Simulation summary

formula, symmetry, case, method, remark, result, observed
Ni3TeO6, R3, -, r²SCAN+rVV10, -, volume per atom 10.2 Å3/atom, "volume = 10.37 Å³/atom (292 K, diffraction)"
RbAu2As, "I41/amd, no. 141", -, HSEsol, -, theoretical band-gap energy 1.26 eV, -
KMn2CuSb2, "I41md, no. 109", -, r²SCAN, -, theoretical direct band gap 0.93 eV, -
SrY2Si6, "I41/amd, no. 141", -, r²SCAN, -, theoretical band-gap energy 0.00 eV, -
sodium tungstate (Na2WO4), "Fddd, no. 70", -, r²SCAN, -, density ρ 4.62 g/cm³; formation energy with respect to competing phases 46 meV/atom; cohesive energy (E_coh) 5.36 eV/atom, -
CaGdRuH6, "F-43m, no. 216", -, r²SCAN, -, modulus of rigidity 41 GPa; Young's modulus 104 GPa, -
CsKBe2O3, "Fmm2, no. 42", -, r²SCAN, -, heat of formation -2.26 eV/atom, -
KNi4Al2As2, I4/mmm, -, r²SCAN, -, modulus of rigidity 32.9 GPa; Young's modulus 83 GPa, -
ferric arsenate (FeAsO4), "I-4, no. 82", -, PBE, -, volume per atom 18.9 Å3/atom, FeAsO4 (P21/c): volume = 12.36 Å³/atom (diffraction)
DyAsTe, "Pnma, no. 62", -, HSE06, 4f levels left out, theoretical direct band gap 0.55 eV, -
Ni6RhO8, "Fm-3m, no. 225", -, r²SCAN+U, -, density ρ 6.57 g/cm³; formation energy with respect to competing phases 63 meV/atom; DOS at the Fermi level 0.44 per eV per atom, -
AgIn2S3Cl, "R-3m, no. 166", -, r²SCAN+rVV10, -, heat of formation -0.80 eV/atom, -
Rh2PtAl4, "P4/mmm, no. 123", -, PBE, -, theoretical band-gap energy 0.00 eV, -
LaIrC2, "P41, no. 76", -, PBE, -, theoretical band-gap energy 0.00 eV, -
lithium orthoborate (Li3BO3), "Cm, no. 8", -, "a learned potential, on a structure that the potential relaxed and DFT didn't", -, "volume of the MLFF-optimized structure without DFT optimization 8.80 Å3/atom; MLFF formation energy E_form of the MLFF-optimised structure without DFT re-optimisation -2.494 eV/atom; ΔE_MLIP vs. competing phases (MLIP-relaxed, not DFT-relaxed) 45 meV/atom", Li3BO3 (P21/c): volume = 8.74 Å³/atom (diffraction)
LiLuBr2Cl2, P2/c, "gap: HSE06, wavelength: 589, thickness: 500", "an independent-particle absorption spectrum (r²SCAN+rVV10, shifted to HSE06's gap)", -, Abbe's number 35.6, -
Cs2MnWO6, P-6m2, -, r²SCAN+U, -, volume per atom 18.3 Å3/atom, -
titanium trichloride (TiCl3), "P-1, no. 2", -, r²SCAN+U, -, density ρ 2.49 g/cm³; formation energy with respect to competing phases -104 meV/atom, TiCl3 (phase not stated): density = 2.71 g/cm³
KZrAsS, "R3m, no. 160", -, HSE06, -, theoretical band-gap energy 0.89 eV, -
BeSb2, C2221, -, r²SCAN, -, density ρ 4.93 g/cm³; formation energy with respect to competing phases 51 meV/atom, -
ZnThSnBr8, I-4, -, optB86b-vdW, -, volume per atom 30.7 Å3/atom, -
potassium hexafluororuthenate(V) (KRuF6), "R-3m, no. 166", -, r²SCAN, the magnetic order is undecided, largest local moment 1.61 μB, -
Fe3O5, C2/c, -, r²SCAN+U, -, density ρ 4.98 g/cm³, -
PbThO3, "Pm-3m, no. 221", start: r²SCAN, G0W0@r²SCAN, -, lowest direct r2SCAN+G0W0 bandgap 1.91 eV; minimum direct gap minus fundamental gap from G0W0 on top of r2SCAN 0.00 eV, -